Simulation summary

Crystal  Symmetry  System  Theory  Volume [Å3/atom]  experiment
cubic perovskite O3PbSn  Pm-3m  uniaxially strained by +1% along [001]  CHGNet 0.3.0 (machine-learned potential)  14.1  unstrained O3PbSn (Fd-3m): volume = 15.39 Å³/atom (diffraction)
Fe2Mn2O8Sr  R-3  -  PBE+U  13.6  -
cubic AlSb  -  (111) in-plane biaxial strain of +1%  PET-MAD-S 1.6+D3(BJ) (machine-learned potential)  29.5  unstrained AlSb (F-43m): volume = 28.86 Å³/atom (diffraction)
CNNb2  Imma  uniaxially strained by +1% along [100]  PET-OMat-S (machine-learned potential)  11.4  -
Al2NP  P3m1  (0001) in-plane biaxial strain of +1%  PBEsol+D3(BJ)  15.0  -
Ag3Au2In5Sn2  Cm  -  PBEsol  21.7  -
Nb3O8W  C2/m  uniaxially strained by +0.75% along [010]  PBEsol  11.5  -
B3InP4  P-43m  -  PBE  15.0  -
ordered Hf0.5Zr0.5N  Amm2  -  PBEsol  11.6  -
C15 ScAl2  Fd-3m  -  PBE  18.2  -
B2 CoFe  Pm-3m  at a pressure of 4.5 GPa  PBEsol  10.9  CoFe (Pm-3m) at ambient pressure: volume = 11.66 Å³/atom (diffraction)
AlB2Fe2  Cmmm  -  PBEsol  8.9  volume = 9.28 Å³/atom (diffraction)
Sc4GaN5  R3m  -  LDA  13.4  -
ordered Sr0.5Ca0.5SnO3  P4/mmm  -  rigid-ion Morse (force field)  13.2  -
ordered Ge0.25Sn0.75O2  Pmmm  -  PBE  11.8  -
alpha-quartz GeO2  P3221  -  PBE  14.2  volume = 13.54 Å³/atom (298 K, diffraction)
hcp Nb  P63/mmc  -  PET-MAD-S 1.6 (machine-learned potential)  18.7  Nb (Im-3m): volume = 17.98 Å³/atom (diffraction)
ordered W0.5Mo0.5O3  P21  -  PBEsol  13.9  -
CN2Zr3  Immm  uniaxially strained by +1% along [001]  PBE  12.6  -
Se4SnTi  P3m1  ordered P3m1 structure with 50% unlike-atom pairs  rVV10  25.3  -
ordered Pt2Ge0.25Si0.75  P2/m  (001) in-plane biaxial strain of +0.5%  PBEsol  15.7  -
MoSi4TaTi2  Pmm2  -  PBEsol  14.8  -
YGa2AlO6  R3  -  PBE  10.6  -
GdO6Sc3  Cm  -  MACE-MPA-0 (machine-learned potential)  14.3  -
BaO2STi  P4/mmm  at a pressure of 5 GPa  PBEsol+U  15.5  -
CIn2KP  P4mm  -  PBE  26.3  -
SnTi3  Pm-3m  uniaxially strained by -0.75% along [001]  PBE  18.0  -
monoclinic O2Zr  P21/c  -  PBEsol  11.6  volume = 11.73 Å³/atom (298 K, diffraction)
C2HfNb  P-6m2  -  MACE-MPA-0 (machine-learned potential)  12.4  -
alpha-quartz O2Si  -  -  LAK  12.5  volume = 12.54 Å³/atom (diffraction)
AuCe4Cu2Pd  Pmmm  -  MACE-MPA-0 (machine-learned potential)  21.5  -
Al2LiPd  Fm-3m  -  PBEsol  13.8  volume = 13.81 Å³/atom (diffraction)